Calculated properties

tetragonal RhZn$_2$Ga in P4/mmm, #123 | r2SCAN meta-GGA | DOS within ~0.2 eV of E$_F$ 0.365 states/eV per atom | mean carrier speed at the Fermi energy 8.298 10⁵ m/s | isotropically averaged Drude plasma energy 7.311 eV | bare in-plane plasma frequency ω$_p$,ab 7.414 eV | c-axis unscreened plasma energy 7.100 eV | mean ρ$_0$ × λ over crystal directions 8.098 10⁻¹⁶ Ω m²
Sc2TeSe in R3m | r2SCAN-L | DOS within ~0.2 eV of E$_F$ 0.304 states/eV per atom | mean carrier speed at the Fermi energy 2.367 10⁵ m/s | energy relative to the P63/mmc phase 40.10 meV/atom
hexagonal tungsten phosphide (WP) in P$\bar{6}$m2, #187 | r2SCAN meta-GGA | DOS within ~0.2 eV of E$_F$ 0.367 states/eV per atom | mean carrier speed at the Fermi energy 7.005 10⁵ m/s | isotropically averaged Drude plasma energy 6.002 eV | bare in-plane plasma frequency ω$_p$,ab 5.598 eV | c-axis unscreened plasma energy 6.737 eV | mean ρ$_0$ × λ over crystal directions 10.56 10⁻¹⁶ Ω m²
CaLaPd2As2 in P-3m1, +3.6% uniaxial strain along [11-20], other dimensions held | OFR2 | DOS within ~0.2 eV of E$_F$ 0.354 states/eV per atom
tetragonal YPt$_3$P in P4mm, #99 | PBEsol+SOC | DOS within ~0.2 eV of E$_F$ 0.477 states/eV per atom
Sc2MnCo2Sn in P-3m1 | AM05 | DOS within ~0.2 eV of E$_F$ 0.797 states/eV per atom | spin polarization near the Fermi level -19.48 % | max. atomic spin moment m$_s$ 3.170 Bohr magnetons
MgCuPd2 in P4/mmm | HSE06 hybrid DFT (remark: doubtful) | DOS within ~0.2 eV of E$_F$ 0.156 states/eV per atom
tetragonal Sn$_3$Ge$_2$C in I$\bar{4}$m2, #119 | r2SCAN+D3(BJ) | DOS within ~0.2 eV of E$_F$ 0.096 states/eV per atom
tetragonal Y$_3$Fe$_2$Mg in P4/mmm, #123 | DFT-LDA | DOS within ~0.2 eV of E$_F$ 1.234 states/eV per atom | max. atomic spin moment m$_s$ 0.000 Bohr magnetons | spin polarization near the Fermi level -54.66 %
L21 TiAu$_2$In | GGA-PBEsol (remark: doubtful: the average over energy may be far from the value at the Fermi level itself, and can even change the other way) | DOS within ~0.2 eV of E$_F$ 0.605 states/eV per atom
TiPt in P21/m | GGA-PBEsol | DOS within ~0.2 eV of E$_F$ 0.868 states/eV per atom | mean carrier speed at the Fermi energy 3.524 10⁵ m/s
rhombohedral Ta$_2$V$_2$C$_3$ in R3m, #160, same cell size and shape as Ta$_2$Nb$_2$C$_3$ | r2SCAN+rVV10 | DOS within ~0.2 eV of E$_F$ 0.479 states/eV per atom
TaNiP in P63/mmc | GGA-PBEsol | DOS within ~0.2 eV of E$_F$ 0.332 states/eV per atom | G$_{VRH}$ 98.51 GPa | polycrystalline Young's modulus (Hill) 260.3 GPa | elastic stiffness coefficient c$_{11}$ 401.0 GPa | elastic stiffness coefficient c$_{12}$ 242.0 GPa | elastic stiffness coefficient c$_{13}$ 159.2 GPa
WRu2 in P63/mmc | GGA-PBEsol | DOS within ~0.2 eV of E$_F$ 0.901 states/eV per atom | isotropically averaged Drude plasma energy 6.630 eV | bare in-plane plasma frequency ω$_p$,ab 6.834 eV | c-axis unscreened plasma energy 6.202 eV | mean ρ$_0$ × λ over crystal directions 6.123 10⁻¹⁶ Ω m² | basal-plane ρλ 5.816 10⁻¹⁶ Ω m²
cubic Zr$_3$VO in Pm$\bar{3}$m, #221 | DFT-LDA | DOS within ~0.2 eV of E$_F$ 0.921 states/eV per atom
rhombohedral RuNi in R$\bar{3}$m, #166 | TM | DOS within ~0.2 eV of E$_F$ 1.276 states/eV per atom | mean carrier speed at the Fermi energy 3.792 10⁵ m/s
MgRh2B2 in I4/mmm, on the lattice of MgCo2B2 | DFT-LDA | DOS within ~0.2 eV of E$_F$ 0.197 states/eV per atom
hexagonal LaAu$_2$Zn$_3$ in P6/mmm, #191, same cell size and shape as LaRh$_2$Zn$_3$ | PBEsol+SOC | DOS within ~0.2 eV of E$_F$ 0.553 states/eV per atom
SiSe2F5 in C2/m, +1.5% shear strain between [100] and [010] | HSE06+D3(BJ) | DOS within ~0.2 eV of E$_F$ 0.083 states/eV per atom | E(ε) − E(0) 0.324 meV/atom | shear stress τ 0.457 GPa
LaPdZnGe2 in I-4m2 | MS2 | DOS within ~0.2 eV of E$_F$ 0.248 states/eV per atom
orthorhombic ZrCuGaAl in Pmmm, #47 | GGA-PBEsol | DOS within ~0.2 eV of E$_F$ 0.369 states/eV per atom | mean carrier speed at the Fermi energy 5.650 10⁵ m/s | G$_{VRH}$ 75.18 GPa | polycrystalline Young's modulus (Hill) 187.4 GPa | isotropically averaged Drude plasma energy 4.819 eV | mean ρ$_0$ × λ over crystal directions 14.48 10⁻¹⁶ Ω m²
ZrTaV4 in F-43m | GGA-PBEsol | DOS within ~0.2 eV of E$_F$ 1.699 states/eV per atom | G$_{VRH}$ 16.60 GPa | polycrystalline Young's modulus (Hill) 48.30 GPa | elastic stiffness coefficient c$_{11}$ 200.9 GPa | elastic stiffness coefficient c$_{12}$ 168.7 GPa | elastic stiffness coefficient c$_{44}$ 16.91 GPa
tetragonal DyRuAsO in P4/nmm, #129 | r2SCAN meta-GGA | DOS within ~0.2 eV of E$_F$ 0.951 states/eV per atom | spin polarization near the Fermi level -74.63 % | max. atomic spin moment m$_s$ 4.748 Bohr magnetons; vs lab value: DyRuAsO (Pmmn): ordered moment = 7.6 μB (polycrystal, for Dy, 1.5 K, neutron powder diffraction)
tetragonal TiZn$_2$Ga in P4/mmm, #123 | vdW-DF2 | DOS within ~0.2 eV of E$_F$ 0.444 states/eV per atom | mean carrier speed at the Fermi energy 4.566 10⁵ m/s | G$_{VRH}$ 47.64 GPa | polycrystalline Young's modulus (Hill) 118.7 GPa | elastic stiffness coefficient c$_{11}$ 135.3 GPa | elastic stiffness coefficient c$_{12}$ 59.93 GPa